Calculated properties

Q: What does r2SCAN+U+rVV10 give for TlHgMn2Cl8 [P-1, No. 2]?
A: The volume is 25 Å³ per atom.

Task: estimate the DFT-r2SCAN result for CuMgF4 [I4/mcm, No. 140].
Answer: volume 10 Å³ per atom

Q: What does DFT-r2SCAN give for Ni2TaGa [P6_3/mmc, No. 194]?
A: The volume is 13 Å³ per atom.
Experimentally, Ni2TaGa (Fm-3m) has a volume of 13.05 Å³/atom (diffraction).

Task: estimate the DFT-r2SCAN result for KTl3(CO3)4 [R32, No. 155].
Answer: states at the Fermi level 0.22 per eV per atom

Task: estimate the DFT-r2SCAN result for ScCoNi [Imma, No. 74].
Answer: mean Bader charge (Sc) 1.49 e, mean Bader charge (Co) -0.67 e and mean Bader charge (Ni) -0.81 e

Q: What does DFT-r2SCAN give for Ti5MoCo4 [P4/mmm] (remark: metallic, and in good metals electrons carry most of the heat)?
A: The bulk over shear modulus is 2.40, the longitudinal sound speed is 6.06 km/s, the transverse sound speed is 3.14 km/s, the mean sound speed is 3.51 km/s, the Debye temperature is 435 K and the minimum lattice thermal conductivity is 1.2 W/(m K).

Task: estimate the DFT-r2SCAN result for Li3Mg2NpS6 [C2/m, No. 12].
Answer: energy above hull 22 meV/atom, cohesive energy 4.11 eV/atom, density 3.76 g/cm³ and formation energy with spin-orbit coupling -1.593 eV/atom

Q: What does DFT-r2SCAN give for V2S3 [P-1]?
A: The nearest neighbours (V–S) is 2.33 Å.

Q: What does DFT-r2SCAN give for La3Pd8Cu [R3m, No. 160]?
A: The mean Bader charge (La) is 1.51 e, the mean Bader charge (Pd) is -0.55 e and the mean Bader charge (Cu) is -0.14 e.

Task: estimate the DFT-r2SCAN result for ScPt2Si [Cmcm, No. 63].
Answer: interband ε2 (0.5 eV) 14, interband ε2 (0.75 eV) 12, interband ε2 (1 eV) 10, interband ε2 (1.25 eV) 13, interband ε2 (1.5 eV) 15 and interband ε2 (2 eV) 20

Task: estimate the r2SCAN+rVV10 result for Sr2Ca3As4 [P2_1/c, No. 14].
Answer: field gradient Vzz (Sr) -5.99 ×10²¹ V/m², field gradient's asymmetry (Sr) 0.73, quadrupole coupling size (Sr) 44.2 MHz and highest NQR line (Sr) 7.03 MHz

Task: estimate the r2SCAN+rVV10 shifted to the HSE06 gap result for Bi5Al3Cl12 [R-3c].
Answer: calculated onset above band gap 0.05 eV, onset of direct absorption at 10 per μm 2.52 eV, direct absorption at 589 nm 0.00 per μm and efficiency of an ideal solar cell 0.5 μm thick by direct absorption 11.9 %

Q: What does DFT-r2SCAN give for BaSr2PtO6 [P2_1/c, No. 14]?
A: The electrons per atom (filled shells, Ba 5p) is 5.8, the band centre from the Fermi level (filled shells, Ba 5p) is -11.17 eV, the electrons per atom (filled shells, Pt 5d) is 7.0, the band centre from the Fermi level (filled shells, Pt 5d) is -5.14 eV, the electrons per atom (filled shells, O 2p) is 5.1 and the band centre from the Fermi level (filled shells, O 2p) is -2.33 eV.

Q: What does DFT-r2SCAN give for Nb4VW3 [Pmmn, No. 59]?
A: The net magnetic moment is 0.0 μB per atom.

Task: estimate the r2SCAN+rVV10 result for V2Te3Se [Pm, No. 6].
Answer: plasma frequency 2.12 eV, rms Fermi velocity 3.14 ×10⁵ m/s, resistivity times mean free path 39.8 ×10⁻¹⁶ Ω m², lowest plasma frequency 1.32 eV, highest plasma frequency 2.74 eV and resistivity times mean free path along best axis 26.5 ×10⁻¹⁶ Ω m²

Q: What does DFT-r2SCAN give for LaPt3B [Imma]?
A: The permittivity at 633 nm (ε1) is 1.1 and the permittivity at 633 nm (ε2) is 19.

Task: estimate the r2SCAN+rVV10 result for RbKMg2Bi2 [P4mm].
Answer: volume 34 Å³ per atom

Q: What does r2SCAN+rVV10 give for MgSn2Se4 [C2/m, No. 12]?
A: The calculated least direct gap with spin-orbit coupling is 0.77 eV.

Task: estimate the r2SCAN+rVV10 result for C6H9F6NdO9 [P-1, No. 2].
Answer: bulk over shear modulus 2.31, longitudinal sound speed 3.73 km/s, transverse sound speed 1.95 km/s, mean sound speed 2.19 km/s, Debye temperature 300 K and minimum lattice thermal conductivity 0.90 W/(m K)

Q: What does r2SCAN+rVV10 give for La4Sb2AsN2 [C2/m, No. 12]?
A: The shear modulus is 23.2 GPa, the Young's modulus is 58.7 GPa, the Poisson ratio is 0.26, the density is 5.53 g/cm³, the hydrostatic bulk modulus is 38.9 GPa and the universal anisotropy index is 1.1.

Q: What does r2SCAN+U shifted to the HSE06 gap give for Y2MgVO6 [R-3]?
A: The refractive index at long wavelengths is 2.09, the electronic permittivity is 4.38, the refractive index at 589 nm is 2.17, the birefringence at long wavelengths is 0.023, the birefringence at 589 nm is 0.003 and the Abbe number is 13.

Q: What does r2SCAN+rVV10 give for BaPd2Bi [Pmmn, No. 59]?
A: The resistivity times mean free path along worst axis is 57.2 ×10⁻¹⁶ Ω m².

Q: What does DFT-r2SCAN give for Ba3LuPd2O9 [P6_3/mmc, No. 194]?
A: The calculated band gap is 0.0 eV.

Q: What does DFT-r2SCAN give for GaVO4 [Cmcm]?
A: The electron mass (along c) is 3.4 m_e, the electron mass (along a) is 5.7 m_e and the electron mass (along b) is 6.8 m_e.

Task: estimate the r2SCAN+rVV10 result for NiIn2Te4 [P1].
Answer: elastic constant (C11) 44.7 GPa, elastic constant (C12) 28.0 GPa, elastic constant (C13) 23.4 GPa, elastic constant (C22) 44.3 GPa, elastic constant (C23) 24.0 GPa and elastic constant (C33) 42.3 GPa

Task: estimate the DFT-r2SCAN result for NiPt2 [P21/c].
Answer: states at the Fermi level 0.85 per eV per atom

Q: What does DFT-r2SCAN give for Y2Ni2Cu [C2/c, No. 15]?
A: The width of hyperbolic range is 0.00 eV and the mean interband ε2 from 800 to 2500 nm is 41.

Task: estimate the DFT-r2SCAN result for IrAl3 [Cmcm, No. 63].
Answer: mean Bader basin volume (Ir) 33.5 Å³ and mean Bader basin volume (Al) 8.7 Å³

Q: What does DFT-r2SCAN give for SrAg5In7 [Imm2, No. 44]?
A: The plasma frequency is 4.80 eV, the rms Fermi velocity is 8.39 ×10⁵ m/s, the resistivity times mean free path is 18.9 ×10⁻¹⁶ Ω m², the lowest plasma frequency is 4.73 eV, the highest plasma frequency is 4.84 eV and the resistivity times mean free path along best axis is 18.3 ×10⁻¹⁶ Ω m².

Q: What does r2SCAN+U give for Ce4WO10 [I4/m, No. 87]?
A: The net magnetic moment is 0.1 μB per atom.

Task: estimate the r2SCAN+rVV10 result for Rb2PrUS4 [P2/m, No. 10].
Answer: site moments without 4f moments (Pr) 0.03 μB and site moments without 4f moments (U) 2.57 μB

Q: What does DFT-r2SCAN give for VInSn4 [P4/mcc]?
A: The log moment slope with log volume is 2.33 and the hydrostatic bulk modulus is 50.7 GPa.